Computed values

1. LiCdInSe3 (Cm), -1.2% biaxial strain in the (001) plane: MACE-MPA-0 (machine-learned potential) volume 27.6 Å³/atom
2. 10H-ZnS, +1.5% biaxial (11$\bar{2}$0) strain at constant perpendicular cell length: DFT-r2SCAN (remark: without LO-TO splitting) highest zone-center phonon 330 cm-1 [lab value: unstrained ZnS (F-43m): highest zone-centre phonon 276.9 cm⁻¹ (inelastic neutron scattering at room temperature)]
3. GaIn$_4$N$_2$Sb$_3$ (R3m): PET-OMat-S (machine-learned potential) lowest optical phonon at the zone centre (negative if imaginary) 18.29 cm⁻¹
4. KTe (Pbam), -0.8% biaxial strain parallel to (001): DFT-r2SCAN (remark: without LO-TO splitting) highest zone-center phonon 158 cm-1
5. Sn$_2$Mg$_2$Se$_3$Te (Cm), -1% biaxial strain parallel to (100): DFT-PBEsol (remark: without LO-TO splitting) highest zone-center phonon 238 cm-1
6. Zn$_7$V (Fm$\bar{3}$m): PET-OMat-S (machine-learned potential) longitudinal speed of sound in a polycrystal 4.104 km/s, transverse speed of sound in a polycrystal 2.091 km/s, elastic Debye temperature 285.2 K
7. InAgPdCo (Pmmm): rMS-RPBEl magnetic moment 0.43 μB/atom
8. La$_4$Se$_5$S (P$\bar{1}$): PET-MAD-S 1.6 (machine-learned potential) bulk modulus 38 GPa
9. Ni$_8$Pd (I4/mmm): DFT-r2SCAN lowest optical phonon at the zone centre (negative if imaginary) 152.5 cm⁻¹
10. Rh$_2$Ir$_3$La (P6/mmm): DFT-PBEsol resistivity times mean free path, ρλ (in the basal plane) 8.725 10⁻¹⁶ Ω m², resistivity times mean free path, ρλ (along c) 6.521 10⁻¹⁶ Ω m², Poisson's ratio (Hill average) 0.315, longitudinal speed of sound in a polycrystal 4.919 km/s, transverse speed of sound in a polycrystal 2.557 km/s, elastic Debye temperature 330.0 K
11. KNO$_3$ (R3m): HSE12s volume 15.8 Å³/atom [lab value: volume 15.04 Å³/atom (123 K, diffraction)]
12. NiFe$_2$Hf$_3$ (P4/mmm), [100] axis strained uniaxially by +2%: DFT-HSE06 volume 15.7 Å³/atom
13. V$_3$S$_5$Se (P3m1): DFT-PBEsol (remark: doubtful: it includes the strain energy of another functional's geometry) formation energy -0.99 eV/atom
14. Ca$_2$SrSe$_3$ (P$\bar{3}$m1): DFT-PBEsol volume 26.8 Å³/atom
15. CsScSe2 (R3m): N12 hole mass (harmonic mean over directions) 0.445 m_e
16. PdPtIn2 (Immm): optPBE-vdW volume 18.4 Å³/atom